Calculated properties

GaAlBi2 in P3m1 / PBEsol / wavenumber of the lowest-lying optical phonon at the Brillouin zone centre (negative if imaginary): 25.38 1/cm
trirutile magnesium tantalate, under 8 GPa / GLLB-SC / hole conductivity effective mass (directional harmonic mean): 2.150 m_0
YSi2 in P6/mmm, +2% biaxial strain in the (0001) plane / PET-OMAD-S (machine-learned potential) / wavenumber of the lowest-lying optical phonon at the Brillouin zone centre (negative if imaginary): 167.7 1/cm
LiScSTe in No. 25, -1% (001) biaxial strain / PBEsol / atomic volume: 21.4 A^3/atom
BaCaTi₂O₆ in No. 123, P4/mmm site ordering, fraction of unlike pairs = 67% / PBE0 (remark: doubtful: it includes the strain energy of another functional's geometry) / total-energy difference E − E(ordered Fm-3m): -8.181 meV/atom
CoPd₃Ge₂Si₂ in No. 6 / MACE-MPA-0 (machine-learned potential) / G_H: 54.89 GPa / isotropic Young's modulus in the Voigt–Reuss–Hill (VRH) scheme: 145.4 GPa / isotropic Poisson ratio (VRH): 0.324 / polycrystalline P-wave velocity: 5.078 km s⁻¹ / isotropic aggregate V_S: 2.590 km s⁻¹ / θ_D^el: 352.6 K
Cd₂ZnTe₃ in No. 44 / bond-order (force field) (remark: without LO-TO splitting) / highest-frequency Γ mode without LO–TO splitting: 233 1/cm
Sc₂InAlO₆ in No. 146 / LDA / atomic volume: 10.8 A^3/atom
Cd₂MnO₄ in No. 69 / PBE (remark: doubtful: it includes the strain energy of another functional's geometry) / formation energy from the elements: -1.15 eV/atom
LaScHf₂O₇ in No. 15, C2 site ordering, fraction of unlike pairs = 33% / r2SCAN / electron effective mass: 0.58 m_0
Ca₂AuN in No. 225 / PBE / calculated direct band gap: 0.338 eV
WMoSSe₃ in No. 156 / r2SCAN+rVV10 (remark: doubtful: it includes the strain energy of another functional's geometry) / formation energy from the elements: -0.74 eV/atom
W12TaMo in P-1 / r2SCAN / maximum distance from Ta to its first-shell neighbors: 2.775 Å
rutile niobium dioxide in No. 136 / LDA / DOS within ~0.2 eV of E_F: 0.518 states/eV per atom
GeBi₄Te₇ in No. 164 / rev-vdW-DF2 / hole conductivity effective mass (directional harmonic mean): 0.084 m_0
Tl₂TeCl₆ in No. 225, ε_[001] = +2%, uniaxial / PBEsol / electron effective mass: 0.44 m_0
In6SSe2Te6, sheet, on the lattice of Sb6SSe2Te6 / PBE+D3(BJ) / DOS within ~0.2 eV of E_F: 0.344 states/eV per atom
Pd in Fm-3m / LDA / unit cell dimension a: 3.844 Å / density: 12.44 g cm⁻³ / mean NN distance: 2.718 Å; vs observed: a = 3.88 Å, density 12.02 g/cm³ (wrought metal)
Co₃Fe in No. 221 / PBEsol (remark: without LO-TO splitting) / highest-frequency Γ mode without LO–TO splitting: 305 1/cm
griceite (lithium fluoride), +1% strain along the [001] axis, no transverse cell relaxation / PBEsol+D3 / strain energy per atom: 0.365 meV/atom / uniaxial tensile stress (negative in compression): 1.440 GPa
CdBeSSe in No. 156 / GW (G0W0 from PBE) / calculated band gap: 1.95 eV
BaInBO₃F₂ in No. 190 / PBEsol / wavenumber of the lowest-lying optical phonon at the Brillouin zone centre (negative if imaginary): 66.47 1/cm
KLaTi₂O₆ in No. 25 / SevenNet-l3i5 (machine-learned potential) / formation energy from the elements: -3.06 eV/atom
Nb₄C₂PS in No. 187, -1.2% (0001) biaxial strain / PW91 / calculated band gap: 0.00 eV
Ga₂SeTe₂ in No. 166 / SCAN / DOS within ~0.2 eV of E_F: 0.444 states/eV per atom
SrSiN₂ in No. 129 / r2SCAN (remark: doubtful: the gap is so narrow that the bands may be crossed or inverted) / calculated direct band gap: 0.377 eV; vs observed: SrSiN2 (P21/c): optical gap 4.2 eV (roughly, at an unstated temperature)
PbSnO₂S in No. 123 / SevenNet-l3i5 (machine-learned potential) / K_0: 96 GPa
Al3GaN4 in P3m1, at 1.5 GPa / PBE / unit cell dimension a: 3.142 Å / c-axis length: 20.26 Å / density: 3.962 g cm⁻³ / mean NN distance: 1.909 Å / shortest bond length from Al to its first coordination sphere: 1.904 Å / maximum distance from Al to its first-shell neighbors: 1.908 Å
WMoO₆ in No. 123, under 10 GPa / PBEsol (remark: doubtful) / DOS within ~0.2 eV of E_F: 0.081 states/eV per atom
Hf2NS in P4/mmm / PET-MAD-S 1.6 (machine-learned potential) / atomic volume: 14.3 A^3/atom
WMo3O12 in Pm, -2.4% biaxial strain in the (001) plane / rev-vdW-DF2 / calculated band gap: 1.04 eV
WGeSi in No. 8, ε_[010] = +3%, uniaxial / LDA / atomic volume: 14.2 A^3/atom